First-principles data

With r2SCAN+U+rVV10, we obtain for Gd2NiO4 (I4/mmm) a heat of formation of -2.9 eV atom⁻¹.

Calculations on VCu2 (P4/nmm, No. 129) with r2SCAN, from the Fermi surface yield an average Drude plasma frequency of 5.45 eV.

With r2SCAN, we obtain for HgTi3N2 (P63/mmc, No. 194) (face: (0 0 1), rich: N) a (001) surface energy γ for the lowest-energy termination at the nitrogen-rich limit of 0.91 J/m2 and a Φ of the (001) surface (lowest-energy termination, N-rich limit) of 4.60 eV.

With r2SCAN, we obtain for the V_Zn^{0} defect in LiAu5Zn2 (Pbam, No. 55) (Zn-rich) a defect formation energy of 0.9 eV.

With r2SCAN, we obtain for GdGa3 (P63/mmc) a heat of formation of -0.6 eV atom⁻¹.

Calculations on ordered Rb0.75Na0.25Pb (Cmcm, No. 63) with r2SCAN+rVV10 yield a heat of formation of -0.3 eV atom⁻¹.

Calculations on the (110) surface of MgBeO2 (I-42d) with r2SCAN yield a surface energy γ of 1.4 J/m2.

Calculations on Y6Bi17PdO36 (P1, No. 1) with r2SCAN yield a ρ of 7.69 g/cc, an energy above the convex hull of competing phases of 98 meV per atom and an E_coh per atom of 4.66 eV atom⁻¹.

Calculations on NaCa4B3N6 (Im-3m, No. 229) with r2SCAN yield a shear modulus G of 51 GPa and a Young's modulus E of 130 GPa.

With DD-r2SCANH with spin-orbit coupling, we obtain for AgZnGaS3 (C2221) a lowest direct band-to-band transition energy minus band gap in DD-r2SCANH of 0.00 eV.

Calculations on Ba4Ta2O9 (P63/m, No. 176) with HSE06 yield a calculated electronic band gap of 5.6 eV.

With r2SCAN, we obtain for Ni2Zn3Ge (Fd-3m, No. 227) a magnetic moment per atom of 0.0 μB per atom.

Calculations on Ba2MnTiO5 (Ima2) with r2SCAN+U yield a heat of formation of -3.0 eV atom⁻¹.

With r2SCAN, we obtain for Hf3Cu4Si2 (P-62m, No. 189) a magnetic moment per atom of 0.0 μB per atom.

Calculations on double perovskite Ba2LuNbO6 with HSE06 yield a calculated electronic band gap of 4.5 eV.

With r2SCAN, we obtain for V36Rh17AlC18 (P-6m2) a K0 of 254 GPa.

Calculations on Hf6N5 (C2/m, No. 12) with r2SCAN yield a heat of formation of -1.7 eV atom⁻¹.

With r2SCAN, we obtain for the (10-12) surface of LaScCu4 (P6/mmm) a work function of 3.4 eV.

Calculations on Ti4CN2 (Cmcm, No. 63) with r2SCAN+rVV10 yield a volume of 11 Å3/atom.

Calculations on Y4Ru4O13F (Imm2, No. 44) with r2SCAN yield a magnetic moment per atom of 0.0 μB per atom.

Calculations on Y2Mo3Ge4 (Pnma, No. 62) with r2SCAN yield a magnetic moment per atom of 0.0 μB per atom.

Calculations on YVO3 (Pnma) with r2SCANh yield a volume of 11 Å3/atom. As measured, it has a volume of 11.14 Å³/atom (diffraction).

With NEVPT2, we obtain for Cd3BeS4 (I-42m) a ligand-field excitation energy to the ⁴T_1(F) state of cobalt(II) of 0.765 eV and a d–d excitation energy to the ⁴T_1(P) state of Co(II) of 2.31 eV.

Calculations on a neutral O vacancy in GaOsO4 (I41md) (O-rich) with r2SCAN yield a defect formation energy of 3.7 eV.

Calculations on Rb2Al2Sb2O7 (P-3m1) with HSE06 yield a calculated Eg (direct) of 4.79 eV.

With HSE06+TS (on r2SCAN+D3's structures), we obtain for ordered GaSe0.75S0.25 (P-6m2, No. 187) (scheme: MBD-FI, parts: layers) an interlayer binding energy at the HSE06+TS level of 20.2 meV/Å^2.

With r2SCAN, we obtain for Ca3SeO6 (R-3) a heat of formation of -2.3 eV atom⁻¹.

With a hybrid's calculation of manganese's light (HSE06 ΔSCF on r2SCAN+U's structure, scaled to measurement), we obtain for barium calcium tungstate (Ba2CaWO6) (I4/m, No. 87) a Mn²⁺ emission energy of 2.051 eV.

Calculations on Ba3V2O3S4 (P63, No. 173) with r2SCAN (remark: the magnetic order is undecided) yield a magnetic moment per atom of 0.2 μB per atom.

Calculations on Fe2Co5Si (R-3m, No. 166) with revTPSS yield a ρ of 8.44 g/cc and an electronic density of states at the Fermi level N(EF) of 0.89 per eV per atom.

With r2SCAN+rVV10, we obtain for Cd3BeSe4 (I-42m, No. 121) a ρ of 5.50 g/cc, an energy above the convex hull of competing phases of 20 meV per atom and an E_coh per atom of 3.10 eV atom⁻¹.

Calculations on low-temperature tetragonal La2NiO4 with r2SCAN yield a maximum local moment m_max of 1.52 μB, a magnetization of 0.00 T and an E(lowest non-FM order) − E(FM) of -185 meV per magnetic atom. As measured, it has an ordered moment of 1.7 μB (for Ni, roughly).